Computed values

Y5IrTe4 (R-3m, #166) was studied in r2SCAN+rVV10, where its net magnetic moment equals 0.00 μB per atom.

KTa3Te6 (C2/m, #12) was studied in optB86b-vdW, where its net magnetic moment equals 0.00 μB per atom.

columbite-type ZnV2O6 was studied in HSE06, where its calculated least direct gap equals 3.55 eV. In experiments on ZnV2O6 (C2/m), the smallest direct gap is 2.6 eV (powder, diffuse reflectance).

SrPt2Si2 (I4/mmm, #139) (wavelength: 800, thickness: 10) was studied in PBE, where its least plasma energy over polarisations equals 4.98 eV, its reflectance at 800 nm equals 71 %, its plasmonic quality −ε1/ε2 at 800 nm equals 1.12, its lightness L* equals 75, its redness a* equals 8 and its yellowness b* equals 23.

Cs2Mo3O9(TeO3) (P63, #173) was studied in r2SCAN, where its largest longitudinal piezoelectric stress coefficient equals 0.83 C/m², its largest longitudinal piezoelectric strain coefficient equals 23.4 pC/N, its largest longitudinal piezoelectric voltage coefficient equals 223.2 mV m/N, its largest piezoelectric shear coefficient equals 37.1 pC/N, its hydrostatic piezoelectric coefficient equals 13.9 pC/N and its largest coupling of a longitudinal thickness vibration equals 14.8 %.

LiYAuTl (F-43m, #216) was studied in PBEsol, where its formation energy equals -0.57 eV per atom.

CsAsF4 (Cc, #9) was studied in G0W0 from r2SCAN (with r2SCAN's spin-orbit coupling added), where its calculated least direct gap by G0W0 with spin-orbit coupling equals 8.00 eV and its calculated excess of the least direct gap over the band gap by G0W0 with spin-orbit coupling equals 0.00 eV.

2H-SnS2 was studied in r2SCAN+rVV10, where its net magnetic moment equals 0.00 μB per atom.